Calculated properties

formula  space group  case  functional  result  measured
GdTeBr  Pmmn  -  r²SCAN  net magnetic moment 0.0 μB/atom  -
intermetallic CaZnBi2  I4/mmm  -  r²SCAN+rVV10  net magnetic moment 0.0 μB/atom  -
strontium yttrium zirconium oxide (Sr23YZr4O32)  Cmmm  -  r²SCAN  net magnetic moment 0.0 μB/atom  -
titanium niobium carbide (Ti3NbC2)  R-3m  -  LDA  bulk modulus 172 GPa  -
intermetallic Cu8Ga  I4/mmm  -  r²SCAN  net magnetic moment 0.0 μB/atom  -
Ba2InO3Cl  P4/nmm  -  r²SCAN  calculated band gap 2.6 eV  -
Ca8La8Fe8Sn7AsO48  P1  -  r²SCAN+U  volume 12 Å³/atom  -
NaBa4Al2B8O18Cl3  P42nm  -  r²SCAN  bulk modulus 62 GPa  -
cerium palladium arsenide (CePdAs)  P6_3/mmc  -  r²SCAN  calculated band gap 0.0 eV  -
intermetallic MnFe2Sn3  Cmmm  -  r²SCAN  net magnetic moment 1.3 μB/atom  -
ordered Sn0.5Si0.5O2  Cmcm  -  r²SCAN  bulk modulus 117 GPa  -
thallium copper zirconium sulfide (TlCuZrS3)  Cmcm  -  r²SCAN+rVV10  volume 21 Å³/atom  -
intermetallic ScZr9Al2  P4/mmm  (113)-oriented surface  r²SCAN  surface energy 1.7 J/m2  -
Mo31O45(TeO3)  R3  -  r²SCAN+U  bulk modulus 193 GPa  -
mercury cadmium gallium telluride (Hg4CdGa2Te8)  I-4m2  -  r²SCAN+rVV10  bulk modulus 37 GPa  -
intermetallic Y2Rh2In  P4/mbm  -  r²SCAN  bulk modulus 104 GPa  -
Fe2GeO5  P-1  -  r²SCANh  largest atomic moment 4.00 μB; magnetisation 0.00 T; lead of parallel spins over the best other order -45 meV per magnetic atom  -
cesium ruthenate(VI) (Cs2RuO4)  Pnma  -  r²SCAN  shear modulus 10 GPa; Young's modulus 26 GPa  -
rubidium magnesium iodide (Rb2MgI4)  I4/mmm  -  r²SCAN+rVV10  formation energy -1.5 eV/atom  -
ordered MgTe0.5S0.5  I-42d  (103)-oriented surface  r²SCAN+rVV10  surface energy 0.7 J/m2  -
calcium bismuth oxide (Ca4Bi2O9)  P-3c1  -  r²SCAN  formation energy -2.3 eV/atom  -
intermetallic Nb2Be3Al  P6_3/mmc  (0001)-oriented surface  r²SCAN  surface energy 2.4 J/m2  -
T2-molybdenum borosilicide  -  -  r²SCAN  bulk modulus 285 GPa  bulk modulus = 277 GPa (single crystal, isotropic average of single-crystal elastic constants)
Ga16Ge7SiS8  I-4  (100)-oriented surface  r²SCAN  surface energy 0.7 J/m2  -